{"compound": "rock-salt CsF", "space_group": "Fm-3m", "method": "HSE", "calculated lowest direct bandgap [eV]": 7.545}
{"compound": "ScLi4Sn", "space_group": "F-43m", "method": "SevenNet-0 (machine-learned potential)", "remark": "without LO-TO splitting", "highest phonon wavenumber at q = 0 (without LO–TO splitting) [cm⁻¹]": 352}
{"compound": "NaNiTi2F11", "space_group": "C2/m", "method": "r²SCAN", "maximum local spin moment [Bohr magnetons]": 1.780}
{"compound": "beta-molybdenum monoboride", "space_group": "Cmcm", "system": "uniaxial strain ∥ [010]: +0.8%", "method": "r²SCAN", "lattice constant a [Å]": 3.139, "unit-cell parameter b [Å]": 8.564, "c [Å]": 3.076, "crystallographic density Dx [g/cc]": 8.576, "average nearest-neighbor distance ⟨dNN⟩ [Å]": 2.080, "shortest bond length from B to its first coordination sphere [Å]": 1.845, "expt.": "MoB (Cmcm): a = 3.142, b = 8.496, c = 3.072 Å (on the paper's own axes); unstrained MoB (β, Cmcm): density = 8.4 g/cm³"}
{"compound": "CuSiP2", "space_group": "I-42d", "method": "GGA-PBEsol", "frequency of the lowest Γ-point optical mode (negative values denote imaginary frequencies) [cm⁻¹]": 97.37}
{"compound": "MgHgZnS3", "space_group": "P3m1", "method": "GGA-PBEsol", "elastic tensor component C13 [GPa]": 45.53, "elastic tensor component C33 [GPa]": 112.4, "elastic tensor component C44 [GPa]": 16.01, "VRH Poisson's ratio": 0.359, "polycrystalline longitudinal sound velocity [km s⁻¹]": 4.342, "transverse acoustic velocity vT in polycrystalline form [km s⁻¹]": 2.034}
{"compound": "Ti3S2SeTe3", "space_group": "R3", "method": "LDA", "calculated band gap [eV]": 0.00}
{"compound": "RuCuC5N6O", "space_group": "I4mm", "method": "GGA-PBEsol", "magnetic moment [Bohr magnetons per atom]": 0.07}